Calculated properties

Formula & Space group & Case & Method & Remark & Highest-frequency Γ mode without LO–TO splitting [1/cm] & experiment \\
\hline
WO3 & Pm-3m & +0.75% biaxial strain in the (001) plane & GGA-PBE & without LO-TO splitting & 546 & - \\
tetragonal silicon(IV) sulfide & #122 & - & GGA-PBEsol & without LO-TO splitting & 542 & SiS2 (bulk chain structure of edge-sharing tetrahedra, Ibam): highest zone-centre phonon 630 cm⁻¹ (Raman) \\
AsFeI & #31 & - & GGA-PBEsol & without LO-TO splitting & 287 & - \\
tin strontium titanium oxide (SnSrTi2O6) & #225 & - & MACE-MPA-0 (machine-learned potential) & without LO-TO splitting & 797 & - \\
auricupride (AuCu3) & - & under uniaxial strain of +3% in the [001] direction & r²SCAN & without LO-TO splitting & 220 & - \\
Cu2SeTe & P-6m2 & - & PET-OMat-S (machine-learned potential) & without LO-TO splitting & 163 & - \\
hcp copper & - & - & GFN1-xTB (tight binding) & without LO-TO splitting & 148 & - \\
B20 CoSi & P213 & - & PET-MAD-S 1.6 (machine-learned potential) & without LO-TO splitting & 440 & highest zone-centre phonon 420 cm⁻¹ (single crystal, infrared reflectivity) \\
B2O6SnSr & #148 & in the unit cell of CaB2SnO6 & GGA-PBE & without LO-TO splitting & 1249 & - \\
nitratine (NaNO3) & R-3c & - & r²SCAN & without LO-TO splitting & 1410 & NaNO3 (R-3c): highest zone-centre phonon 1384 cm⁻¹ (powder, film, micro-Raman) \\
ordered Cu3P1.5As0.5 & #166 & - & PET-OMat-S (machine-learned potential) & without LO-TO splitting & 342 & - \\
Li-Cd-Pd compound Li2CdPd & #225 & - & GGA-PBEsol & without LO-TO splitting & 409 & - \\
hafnium tin sulfide (HfSn3S8) & #166 & - & MACE-MPA-0 (machine-learned potential) & without LO-TO splitting & 324 & - \\
Mo-Ti compound Mo3Ti & #223 & - & GGA-PBE & without LO-TO splitting & 279 & - \\
antifluorite dimagnesium stannide & #225 & shear strain of +3% between the [001] and [110] directions & PET-OMAD-S (machine-learned potential) & without LO-TO splitting & 214 & unstrained Mg2Sn (antifluorite, Fm-3m): highest zone-centre phonon 221 cm⁻¹ (ceramic, 300 K, Raman spectroscopy) \\
Li-Zr-Pt compound LiZrPt2 & #225 & - & GGA-PBEsol & without LO-TO splitting & 377 & - \\